Computed values

MACE-MPA-0 (machine-learned potential) run on YHf2N3 (#164) (remark: without LO-TO splitting) finished: highest zone-center phonon = 468 cm-1
DFT-r2SCAN run on Fe3PtMn2 (#65), at the lattice parameters of Fe3PtPd2 (remark: without LO-TO splitting) finished: highest zone-center phonon = 286 cm-1
DFT-r2SCAN run on ScPdCoIn (F-43m) (remark: without LO-TO splitting) finished: highest zone-center phonon = 236 cm-1
DFT-HSE06 run on ordered Mo0.25W0.75O3 (#6), biaxially strained by +1.6% in the (001) plane (remark: without LO-TO splitting) finished: highest zone-center phonon = 1055 cm-1
DFT-r2SCAN run on InGaZnO4 (R3m), at 5 GPa (remark: without LO-TO splitting) finished: highest zone-center phonon = 674 cm-1
DFT-HSE06 run on AgCuCdSiSe4 (#82), +3.6% strain along the [110] axis, no transverse cell relaxation (remark: without LO-TO splitting) finished: highest zone-center phonon = 400 cm-1
r2SCAN+rVV10 run on Sn2CdO2Cl2 (#12) (remark: without LO-TO splitting) finished: highest zone-center phonon = 464 cm-1
DFT-r2SCAN run on SrCuGe3 (#107), at the lattice parameters of SrPtGe3 (remark: without LO-TO splitting) finished: highest zone-center phonon = 208 cm-1
DFT-r2SCAN run on ordered Zr0.25Ti0.75S2 (#166), at 1.5 gigapascals (remark: without LO-TO splitting) finished: highest zone-center phonon = 380 cm-1
DFT-r2SCAN run on zincite (ZnO), +1.5% [1-100]/[11-20] shear strain (remark: without LO-TO splitting) finished: highest zone-center phonon = 544 cm-1 [measured: unstrained ZnO (P63mc): highest zone-centre phonon = 551.7 cm⁻¹ (single crystal, 10 K, inelastic neutron scattering)]
DFT-HSE06 run on Ba2SeH2 (I4/mmm) (remark: without LO-TO splitting) finished: highest zone-center phonon = 856 cm-1
DFT-PBEsol run on LiHgSeI (R3m) (remark: without LO-TO splitting) finished: highest zone-center phonon = 339 cm-1
DFT-r2SCAN run on Mg3Hf4Zr2 (#2), at 1 gigapascals (remark: without LO-TO splitting) finished: highest zone-center phonon = 253 cm-1
DFT-PBEsol run on TiW2RuN2 (#44) (remark: without LO-TO splitting) finished: highest zone-center phonon = 610 cm-1
DFT-r2SCAN run on LaNiO2 (P4/mmm), -3% biaxial strain in the (100) plane (remark: doubtful; without LO-TO splitting) finished: highest zone-center phonon = 646 cm-1
DFT-PBEsol run on BaSe2S (#113) (remark: without LO-TO splitting) finished: highest zone-center phonon = 352 cm-1